DFT results

germanium disulphide (GeS2) (space group P3_121), under biaxial strain of +0.75% in the (0001) plane by optB88-vdW => cell volume per atom 23.7 Å³ per atom; vs observed: unstrained GeS2 (I-42d): volume = 22.88 Å³/atom (diffraction)
NaLiS2 (space group P-6m2) by DFT-r2SCAN => cell volume per atom 20.3 Å³ per atom